{"compound": "KYO2", "space_group": "P6_3/mmc, hexagonal", "method": "GW (G₀W₀@PBE)", "calculated band-gap energy [eV]": 5.9}
{"compound": "ScPd6Sn2", "space_group": "P-62m, hexagonal", "method": "DFT (PBEsol)", "calculated band-gap energy [eV]": 0.0}
{"compound": "W2Ru4IrPt", "space_group": "C2, monoclinic", "system": "Amm2-type ordering", "method": "HISS", "calculated band-gap energy [eV]": 0.0}
{"compound": "ordered ScIr2Sn0.5Ge0.5", "space_group": "P4/nmm, tetragonal", "method": "hybrid DFT (HSE06)", "calculated band-gap energy [eV]": 0.0}
{"compound": "Ta5Nb4", "space_group": "Fmmm, orthorhombic", "system": "uniaxial strain ε = -2.25% along [010]", "method": "DFT (LDA)", "calculated band-gap energy [eV]": 0.0}
{"compound": "C30H12O4", "space_group": "P-1", "system": "at 6 GPa", "method": "HLE17", "calculated band-gap energy [eV]": 1.3, "experimental value": "C30H12O4 (P-1): optical gap = 2.2 eV (film, UV-vis absorption onset)"}
{"compound": "LN-type ZnTiO3", "method": "CAM-B3LYP", "calculated band-gap energy [eV]": 7.7, "experimental value": "ZnTiO3 (R-3): band gap = 3.1 eV"}
{"compound": "Y3La3Ta2O14", "space_group": "C2, monoclinic", "method": "hybrid DFT (HSE06)", "calculated band-gap energy [eV]": 5.1}
{"compound": "WMoSSe3", "space_group": "P21/m", "system": "at 0.5 GPa", "method": "GW (G₀W₀@PBE)", "calculated band-gap energy [eV]": 1.2}
{"compound": "Hf2Nb2CN", "space_group": "P3m1", "method": "hybrid DFT (HSE06)", "calculated band-gap energy [eV]": 0.0}
{"compound": "Nb4Ga2GeC", "space_group": "P-3m1, trigonal", "method": "rMS-RPBEl", "calculated band-gap energy [eV]": 0.0}
{"compound": "Cu3AsTe4", "space_group": "Pmn2_1, orthorhombic", "method": "PBEsol+D3", "calculated band-gap energy [eV]": 0.0}
{"compound": "La8P4Se2S", "space_group": "C2/m", "system": "-1.6% uniaxial strain along [010]", "method": "HSE12+SOC", "calculated band-gap energy [eV]": 0.0}
{"compound": "ordered MnGaAl0.5In0.5", "space_group": "Pmm2, orthorhombic", "system": "Pmm2 ordering, 0% unlike pairs", "method": "hybrid DFT (HSE06)", "calculated band-gap energy [eV]": 0.0}
{"compound": "ordered In0.6Ga0.4As0.6Sb0.4", "space_group": "I-4m2, tetragonal", "system": "uniaxial strain ε = -0.8% along [100]", "method": "sX-LDA", "calculated band-gap energy [eV]": 0.0}
{"compound": "AuH4WNTe4", "space_group": "I-4, tetragonal", "system": "with the lattice vectors of AgH4WNTe4", "method": "TPSSh", "calculated band-gap energy [eV]": 1.0}
{"compound": "Ca2ScBiO6", "space_group": "Fm-3m", "method": "DFT (r2SCAN)", "calculated band-gap energy [eV]": 2.9}
{"compound": "Mg3Nb6O11", "space_group": "P-3m1", "system": "-1.5% biaxial strain in the (0001) plane", "method": "DFT (r2SCAN)", "calculated band-gap energy [eV]": 0.5}
{"compound": "IrSb", "space_group": "P63mc", "method": "hybrid DFT (HSE06)", "calculated band-gap energy [eV]": 0.0}
{"compound": "Ta2TiNb12", "space_group": "I4/m, tetragonal", "system": "uniaxial strain ε = -2.25% along [001]", "method": "DFT (r2SCAN)", "calculated band-gap energy [eV]": 0.0}
{"compound": "NbW3Se6Te2", "space_group": "P-6m2, hexagonal", "system": "uniaxial strain ε = -0.8% along [1-100]", "method": "HSE06+D3(BJ)", "calculated band-gap energy [eV]": 0.0}
{"compound": "Sc2FeZn4Ge2", "space_group": "I4/mmm", "method": "PBEsol+SOC", "calculated band-gap energy [eV]": 0.0}
{"compound": "rocksalt CdTe", "system": "uniaxial strain ε = +1.6% along [001]", "method": "WC", "calculated band-gap energy [eV]": 0.0, "experimental value": "unstrained CdTe (F-43m): band gap = 1.5 eV (bulk)"}
{"compound": "SiBi4Se7", "space_group": "P-3m1", "system": "-3% biaxial strain in the (0001) plane", "method": "SCAN0", "calculated band-gap energy [eV]": 1.6}
{"compound": "InGeS3", "space_group": "C2/m, monoclinic", "system": "external pressure of 1 GPa", "method": "rev-vdW-DF2", "calculated band-gap energy [eV]": 0.6}
{"compound": "PbGeSeO6", "space_group": "P312, trigonal", "system": "with the lattice vectors of PbGeTeO6", "method": "DFT (r2SCAN)", "calculated band-gap energy [eV]": 1.7}
{"compound": "Ag2CdSiSeTe3", "space_group": "Aem2", "system": "Cm order with 42% unlike pairs", "method": "TASK", "calculated band-gap energy [eV]": 1.2}
{"compound": "ZnIn2GeO6", "space_group": "R3, rhombohedral", "system": "uniaxial strain ε = -1.6% along [0001]", "method": "evGW0@r2SCAN", "calculated band-gap energy [eV]": 3.5}
{"compound": "alpha-Li6UO6", "method": "B1WC", "calculated band-gap energy [eV]": 4.0}
{"compound": "Fe4Ga3Ge", "space_group": "R3", "method": "hybrid DFT (HSE06)", "calculated band-gap energy [eV]": 0.0}
{"compound": "NbMnAl", "space_group": "P6_3/mmc, hexagonal", "system": "spin-unpolarized", "method": "HISS", "calculated band-gap energy [eV]": 0.0}
{"compound": "MgCN2", "space_group": "R-3m, rhombohedral", "system": "uniaxial strain ε = -2% along [0001]", "method": "evGW0@r2SCAN", "calculated band-gap energy [eV]": 6.6}